DFT results

4H-Ag, started as P63/mmc
functional: DFT-PBEsol
B_0: 119 GPa
lab value: Ag (Fm-3m): bulk modulus 102 GPa

ScYAl2N4 in Pm, no. 6
functional: MACE-MPA-0 (machine-learned potential)
B_0: 139 GPa

wurtzite CdTe in P63mc
functional: DFT-PBE
B_0: 37 GPa
lab value: CdTe (F-43m): bulk modulus 42.1 GPa

HgCd2S2Se in P3m1, no. 156
functional: DFT-PBE
B_0: 49 GPa

Ge2COS in Cc
functional: DFT-PBE
B_0: 46 GPa

TiFe in Pm-3m, no. 221
functional: DFT-PBEsol
B_0: 211 GPa

hcp Ir in P63/mmc, no. 194
functional: DFT-r2SCAN
B_0: 377 GPa
lab value: Ir (Fm-3m): bulk modulus 362 GPa

CrMoO6 in P4/mmm, no. 123
functional: PET-OMAD-S (machine-learned potential)
B_0: 210 GPa

cristobalite-type AlPO4 in I-4
functional: DFT-PBE
B_0: 20 GPa
lab value: AlPO4 (berlinite, P3121): bulk modulus 36 GPa (single crystal, isothermal, K' assumed 4, diamond anvil cell XRD)

MgZr2O5 in Cmcm, no. 63
functional: SevenNet-l3i5 (machine-learned potential)
B_0: 140 GPa

rhombohedral GeSe in R3m, no. 160
functional: DFT-PBE
B_0: 36 GPa
lab value: GeSe (Pnma): bulk modulus 37.9 GPa

RuIr3GeSi3 in R3, no. 146
functional: MACE-MPA-0 (machine-learned potential)
B_0: 297 GPa

wolframite-type ScNbO4 in P2/c
functional: MACE-MPA-0 (machine-learned potential)
B_0: 156 GPa

KLaSTe in R3m, no. 160
functional: DFT-PBE
B_0: 30 GPa

trigonal Te
functional: DFT-r2SCAN
remark: doubtful: it relaxed to a cell whose proportions differ from the given one's by over 8%
B_0: 16 GPa
lab value: bulk modulus 23 GPa (298 K)

Pd3Ir in Pm-3m, no. 221
functional: DFT-r2SCAN
B_0: 232 GPa